Shear modulus: calculated and measured

hexagonal TiB2. Calculations give 260 GPa with vdW-DF3-opt2, 280 GPa with HSE06, 270 GPa with PBEsol, 266.5 GPa with r2SCAN, 249 GPa with optB88-vdW, 256.1 GPa with PBE, 231 GPa with BLYP and 277.9 GPa with LDA. Measurements give 230 GPa (300 K), 263 GPa and 241 GPa (ceramic, ultrasonic velocity).

neighborite (NaMgF3). Calculations give 47 GPa with r2SCAN, 47.2 GPa with LDA, 46 GPa with MS2, 45 GPa with PBE0, 45 GPa with HSE06, 43 GPa with PBEsol, 47.3 GPa with r2SCAN+D4 and 40.9 GPa with PBE. In the lab it is 46.7 GPa (perovskite, 298 K, Voigt-Reuss-Hill average).

coesite (SiO2) (C2/c). Calculations give 56 GPa with PBEsol, 62 GPa with r2SCAN and 62 GPa with r2SCAN+rVV10. In the lab it is 61.6 GPa (coesite, 298 K, Voigt-Reuss-Hill average) and 60.2 GPa (polycrystal).

CsNiCl3-type CsCdBr3. Calculations give 5 GPa with r2SCAN+rVV10. Experiment gives 4.5 GPa (single crystal, G44=G55, approximate) and 7.7 GPa (hexagonal, G66 component).

orthorhombic Mo2C. Calculations give 159 GPa with r2SCAN+rVV10, 156 GPa with r2SCAN and 166 GPa with LDA. In the lab it is 139 GPa (ultrasonic pulse-echo).

rock-salt PbSe. Calculations give 30.3 GPa with PBEsol, 26.94 GPa with PW91, 29.1 GPa with vdW-DF3-opt2, 32.21 GPa with LDA, 30 GPa with HSE06, 27.34 GPa with PBE, 48.19 GPa with GFN1-xTB (tight binding) and 30.3 GPa with PBE0. In the lab it is 25.3 GPa (rock salt, ultrasonic sound velocity), 25.4 GPa, 26.2 GPa (isotropic average of measured elastic constants) and 25.9 GPa (clausthalite).

orthorhombic cordierite Mg2Al4Si5O18. Calculations give 54 GPa with r2SCAN. Measurements give 45 GPa (cordierite, ceramic) and 54 GPa (cordierite).

monoclinic PrPO4. Calculations give 60.2 GPa with r2SCAN. Experiment gives 64 GPa (polycrystal).